Computed values

DFT (PBEsol) run on rhombohedral Co2Fe (R3m) finished: magnetic moment = 1.82 μ_B/atom
DFT (PBEsol) run on monoclinic RhMnSb6 (C2/m) finished: magnetic moment = 0.25 μ_B/atom
DFT (PBE) run on VHfSSe3, two-dimensional crystal finished: magnetic moment = 0.19 μ_B/atom
rev-vdW-DF2 run on brucite-type H2MnO2 (remark: not the ground state) finished: magnetic moment = 1.00 μ_B/atom
DFT (PBEsol) run on orthorhombic MoHfV2S8 (Cmmm) finished: magnetic moment = 0.10 μ_B/atom
DFT (PBE) run on hexagonal Al2Fe3Lu (P-62m) finished: magnetic moment = 0.78 μ_B/atom
DFT (PBEsol) run on hexagonal AuAgCo2 (P-6m2), +2.25% uniaxial strain along [1-100], other dimensions held finished: magnetic moment = 0.92 μ_B/atom
DFT (PBE) run on orthorhombic Ga2InV3 (Pbcm) finished: magnetic moment = 0.09 μ_B/atom
r2SCAN meta-GGA run on monoclinic SnCoNa2O4 (C2/m), +1% biaxial strain in the (001) plane finished: magnetic moment = 0.38 μ_B/atom
DFT-LDA run on monoclinic VOF (P21/c) finished: magnetic moment = 0.67 μ_B/atom
DFT (PBEsol) run on orthorhombic NiPtCoFe (Pmmm), -1.5% uniaxial strain along [010], other dimensions held finished: magnetic moment = 1.37 μ_B/atom; vs expt.: unstrained Fe0.25Co0.25Ni0.25Pt0.25 (alloy, Fm-3m): saturation moment per atom = 1.456 μB (50 K, isothermal magnetization curve)
DFT (PBE) run on ReFePt2 (Pmmm) (remark: not the ground state) finished: magnetic moment = 0.00 μ_B/atom
DFT (PBE) run on tetragonal PrOCl (P4/nmm), +1.5% biaxial strain in the (001) plane finished: magnetic moment = 0.67 μ_B/atom
WC run on Mn3Co3AsP2 (P-6) finished: magnetic moment = 1.02 μ_B/atom
DFT (PBEsol) run on MnNiTi2O6 (R3), +3.38% shear strain between [11-20] and [0001] finished: magnetic moment = 0.30 μ_B/atom
DFT (PBE) run on CaCu5-type Ni5La (P6/mmm) finished: magnetic moment = 0.22 μ_B/atom